Simulation summary

Pb3Sc5 in P63/mcm | r2SCAN0 | a-axis length: 8.465 Å | c: 6.182 Å [measured: a = 8.467, c = 6.158 Å (diffraction)]
PbCrO4 in P21/c | MS2 | formation energy per atom: -1.62 eV atom⁻¹ [measured: formation enthalpy = -1.628 eV/atom (single crystal, 298 K)]